Compound, Symmetry, Case, Method, Remark, Result, observed
As2GaIn3Sb2, R3m, -, vdW-DF-cx, -, V/N 31 A^3/atom, -
berndtite (S2Sn), P-3m1, strained +5.4% in shear between [1-100] and [0001], LDA, -, E_strained − E_unstrained 2.008 meV/atom; σ_shear 0.495 GPa, -
B2 HfIr, Pm-3m, -, PBEsol, doubtful, "near-Fermi-level density of states (DOS, window half-width ≈ 0.2 eV) 0.976 states/eV per atom; avg. Fermi velocity vF 5.164 10⁵ m/s", -
Co3La2, Cmce, +2.4% [001] uniaxial strain, optB88-vdW, -, theoretical E_gap 0.0 eV, -
Ge4SSe7, C2, -, r2SCAN+D3(BJ), -, me* 1.15 m0, -
AlGaIn2Sb4, R3m, -, PBE, -, "elastic modulus C44 20.50 GPa; ν_VRH 0.267; theoretical Vickers hardness (Hv, empirical model) 3.425 GPa; isotropic aggregate VP 3.747 km s⁻¹; polycrystalline transverse sound velocity 2.114 km s⁻¹; θD from elastic constants 217.7 K", -
Br3K4P3, Cm, -, HSE06@PBE, -, theoretical min. direct gap 2.668 eV, -
GePt4V, P-6m2, biaxially strained by +2.4% in the (0001) plane, LAK, -, spin polarization around the Fermi energy 42.18 %; maximum local spin moment 1.669 Bohr magnetons, -
BiGeS7Sb3, P3m1, -, HSE06@PBE, -, theoretical min. direct gap 0.773 eV, -
CrO8V3, Cmmm, "ε_biax = +1.5% in the (001) plane, all other strains zero", MACE-MPA-0 (machine-learned potential), -, E_strained − E_unstrained 3.927 meV/atom; average in-plane stress (σxx + σyy)/2 (tensile > 0) 3.968 GPa, -
CuS2Zn, C2/m, -, WC, -, "near-Fermi-level density of states (DOS, window half-width ≈ 0.2 eV) 0.340 states/eV per atom; avg. Fermi velocity vF 5.583 10⁵ m/s", -
Ba2Cu3LuO6, P4/mmm, +0.8% [001] uniaxial strain, PW91, doubtful, "near-Fermi-level density of states (DOS, window half-width ≈ 0.4 eV) 0.270 states/eV per atom", -
CuO2Zn, P3m1, -, SevenNet-0 (machine-learned potential), -, V/N 12 A^3/atom, -
Fe7Ni, Im-3m, biaxially strained by +1.6% in the (111) plane, LDA, -, "near-Fermi-level density of states (DOS, window half-width ≈ 0.2 eV) 1.130 states/eV per atom; spin polarization around the Fermi energy -18.06 %; maximum local spin moment 2.519 Bohr magnetons", -
Cl6Cs2Pt, Fm-3m, +1.5% [001] uniaxial strain, GW (G0W0@PBE), -, theoretical min. direct gap 4.474 eV, unstrained Cl6Cs2Pt (Fm-3m): optical gap = 2.16 eV (powder)
BiSbSe3, R3m, -, LDA, -, bulk elastic modulus 47 GPa, -